First-principles data

We ran PET-OMat-S (machine-learned potential) on Zn2SiO4 in I-42m and found that its wavenumber of the lowest-lying optical phonon at the Brillouin zone centre (negative if imaginary) is 135.6 cm-1, its directionally averaged lattice thermal conductivity κL at 300 K is 19.84 W/(m K), its lattice contribution to the thermal conductivity normal to the c axis at 300 K is 18.66 W/(m K), its lattice thermal conductivity κL along c at 300 K is 22.21 W/(m K) and its directionally averaged lattice thermal conductivity at 300 K without isotope scattering is 20.78 W/(m K). When the tungsten titanium nitride W4TiN5 in P-6m2 is calculated with DFT-r2SCAN, the volume per atom is 10.1 Å^3/atom. When HfPd2 in P6/mmm is calculated with PET-OMat-S (machine-learned potential) (remark: without LO-TO splitting), the highest-frequency Γ mode without LO–TO splitting is 220 cm-1. When the Mg-Sc-Zr compound Mg2Sc2Zr in I4/mmm is calculated with DFT-PBEsol, the E_form is -0.06 eV per atom. We ran DFT-r2SCAN on the zirconium tin telluride ZrSnTe4 in I-4 (cell parameters taken from TiSnTe4) and found that its mean nearest-neighbour distance is 2.759 Å and its mean Zr-site bond distance (CN = 4) is 2.756 Å. When Ge2O6ScTa in Amm2 is calculated with DFT-r2SCAN, the volume per atom is 13.4 Å^3/atom. We ran PET-MAD-S 1.6 (machine-learned potential) on Br3Cl2In3Tl2 in Cm and found that its K0 is 20 GPa. When GeMo2Si3 in Cm is calculated with DFT-r2SCAN, the λe-ph is 0.091 and the conduction-electron mean free path at 300 K is 34.98 nm. When the lanthanum zinc silicide LaZn4Si3 in P4/mmm is calculated with optB88-vdW, the E_form is -0.25 eV per atom. When CaPtNiSi2 in I-4m2 is calculated with DFT-PBEsol, the computed VBM–CBM gap is 0.00 eV. In experiments on CdPd5As (P4/mmm), a = 3.976, c = 6.987 Å (powder XRD). We ran DFT-r2SCAN on CdPd5As in P4/mmm and found that its ρ_calc is 10.58 g/cc, its mean nearest-neighbour distance is 2.589 Å, its unit-cell parameter a is 4.008 Å, its unit-cell edge length c is 7.031 Å and its mean Cd-site bond distance (CN = 12) is 2.849 Å. We ran DFT-HSE06 on CaMgZn2Al in I-4m2 (remark: without LO-TO splitting) and found that its highest-frequency Γ mode without LO–TO splitting is 261 cm-1. When the Mg-Hf-Ni-Pd compound MgHfNiPd in Cmm2 is calculated with SevenNet-l3i5 (machine-learned potential), the G_VRH is 28.78 GPa, the Young's modulus E in the Hill approximation is 77.48 GPa, the highest zone-center phonon frequency of the computed cell is 215.4 cm-1, the energy of mixing ΔE_mix (reference states: MgHfPd2 and MgHfNi2, both in space group P4/mmm) is -0.079 meV/atom, the polycrystalline Poisson's ratio ν (Hill average) is 0.346 and the isotropic aggregate VP is 3.697 km s⁻¹. When the barium cadmium fluoride Ba2CdF6 in P-3m1 is calculated with SevenNet-0+D3(BJ) (machine-learned potential), the E_form is -3.30 eV per atom. Experimentally, FeHO2 (Pnma) has an ordered moment of 3.64 μB (for Fe, at 65 K, by neutron diffraction, on a powder). We ran AK13 on FeHO2 in P1 and found that its largest atomic spin magnetic moment is 4.022 μ_B. We ran DFT-PBEsol on Li3S4Sb in P-43m (+1% isotropic strain within the (001) plane) and found that its volume per atom is 21.4 Å^3/atom.